First-principles data

cubic boron monoarsenide (#216) by HSE06+D3 → C33 308 GPa, C44 170 GPa, C66 170 GPa [observed: C44 149 GPa (cubic, single crystal, 298 K)]
HoVO4 (I41/amd) by r2SCAN+D4 (remark: 4f levels left out) → theoretical band gap Eg 3.34 eV [observed: band gap 3.79 eV (optical absorption)]
Ca3WO6 (tricalcium tungstate) (#14) by DFT-PBEsol → a-axis lattice constant 5.499 Å, cell parameter along the b axis 5.793 Å, unit cell dimension c 9.650 Å, β angle 124.44 deg [observed: a = 5.54, b = 5.79 Å (powder XRD, on the paper's own axes)]
B2 RuHf (#221) by vdW-DF2 → a-axis lattice constant 3.311 Å [observed: a = 3.233 Å (diffraction)]
perovskite lanthanum rhodium oxide, on the r2SCAN structure by DD-RSH-CAM with spin-orbit coupling → theoretical band gap Eg 2.57 eV [observed: band gap 1.35 eV]
ilmenite FeTiO3 (R-3) by vdW-DF-cx → magnetization M 0.80 Bohr magnetons per atom
AgAuTe4 (P2/c) by AM05 → mean atomic volume 27.3 Å³ per atom [observed: volume 27.76 Å³/atom (diffraction)]
Cr2SiO4 (chromous orthosilicate) (#70) by r2SCAN+D3 (remark: D3 may have made this false) → theoretical min. direct gap 2.41 eV
BiTaO4 (bismuth orthotantalate) (#52) by BLYP → theoretical band gap Eg 2.98 eV [observed: BiTaO4 (phase not stated): band gap 2.7 eV]
CuFeS2 (copper iron disulfide) (#122), on the r2SCAN structure by G₀W₀@r2SCAN → theoretical min. direct gap 1.03 eV [observed: CuFeS2 (I-42d): smallest direct gap 0.76 eV (film, spectroscopic ellipsometry)]
monoclinic KClO3 (P21/m) by RPBE → a-axis lattice constant 4.939 Å, cell parameter along the b axis 5.920 Å, unit cell dimension c 7.841 Å, β angle 111.91 deg [observed: a = 4.657, b = 5.591, c = 7.099 Å (single crystal, single-crystal X-ray diffraction, on the paper's own axes)]
zinc-blende ZnSe (#216) by revPBE → highest Γ phonon frequency (with NAC) 230 1/cm, ωLO(Γ) 230 1/cm [observed: zone-centre LO phonon 253 cm⁻¹ (zincblende, 300 K)]
B2 thallium monochloride by PET-OMat (a learned potential that was trained on PBE), at its own relaxed structure and not DFT's → mean atomic volume 29.6 Å³ per atom [observed: volume 29.68 Å³/atom (diffraction)]
Re2Al (I4/mmm) by DFT-PBE → enthalpy of formation -0.25 eV atom⁻¹
gamma-titanium monoaluminide by HSE06+D3 → a-axis lattice constant 2.758 Å, unit cell dimension c 4.039 Å [observed: TiAl (tetragonal P4/mmm): a = 2.826, c = 4.074 Å (phase in multiphase Dy-doped Ti-Al alloy, XRD Rietveld refinement)]
orthorhombic chromium monoboride by vdW-DF-cx → a-axis lattice constant 2.905 Å, cell parameter along the b axis 7.799 Å, unit cell dimension c 2.903 Å [observed: a = 2.969, b = 7.858, c = 2.932 Å (diffraction, on the paper's own axes)]
MoPt2-type VPt2 (Immm) by revPBE+D3 → mean atomic volume 14.0 Å³ per atom [observed: volume 14.39 Å³/atom (diffraction)]
TbInO3 (P63cm) by rev-vdW-DF2 → enthalpy of formation -2.73 eV atom⁻¹
inverse perovskite barium lithium fluoride by RPBE → high-frequency dielectric constant ε∞ 2.51
chalcopyrite copper gallium ditelluride by BLYP → bulk modulus B 38 GPa [observed: bulk modulus 44 GPa (chalcopyrite)]
Cs2CdGe3Se8 (P212121) by B3LYP (remark: it relaxed far from the starting structure) → a-axis lattice constant 8.030 Å, cell parameter along the b axis 14.482 Å, unit cell dimension c 18.465 Å [observed: a = 7.705, b = 12.682, c = 17.821 Å (293 K, diffraction, on the paper's own axes)]
Mg48Si34O147H62 (#6) by HSE06+D3 → C33 190 GPa, C44 71.5 GPa, C66 18.2 GPa
Ir2S3 (diiridium trisulfide) (#60) by vdW-DF-cx → a-axis lattice constant 8.459 Å, cell parameter along the b axis 6.016 Å, unit cell dimension c 6.142 Å
Sr (Fm-3m) by r2SCAN0 → magnetization M 0.16 Bohr magnetons per atom
α-elemental tin by r2SCAN, Reuss's bound at 300 K → bulk modulus B 42 GPa [observed: bulk modulus 42.5 GPa (semiconducting form)]
hcp elemental erbium by vdW-DF2 → C33 86.7 GPa, C44 26.4 GPa, C66 27.2 GPa [observed: C33 84.7 GPa (hexagonal, single crystal, 298 K), C44 27.4 GPa (hexagonal, single crystal, 298 K)]
Co2VGa (Fm-3m) by optB88-vdW → mean atomic volume 11.9 Å³ per atom [observed: volume 12.08 Å³/atom (diffraction)]
In3CuK2Se6 (#15) by r2SCAN+D4 → mean atomic volume 29.1 Å³ per atom [observed: volume 28.88 Å³/atom (293 K, diffraction)]
argyrodite (Ag8GeS6) by vdW-DF2 (remark: it relaxed far from the starting structure) → mean atomic volume 23.5 Å³ per atom [observed: volume 19.99 Å³/atom (diffraction)]
rock-salt PbTe (Fm-3m) by PET-OMat, harmonic, on a structure that the potential relaxed and DFT didn't (remark: negative for an imaginary frequency, though too near zero to be told from a real one) → long-wavelength transverse optical (TO) phonon frequency -7.58 1/cm [observed: zone-centre TO phonon 32 cm⁻¹]
chalcopyrite cadmium silicon diarsenide by revPBE → enthalpy of formation -0.11 eV atom⁻¹ [observed: formation enthalpy -74.5 kJ/mol]
Heusler MnCo2Si by DFT-PBEsol → mean atomic volume 10.7 Å³ per atom [observed: volume 11.09 Å³/atom (diffraction)]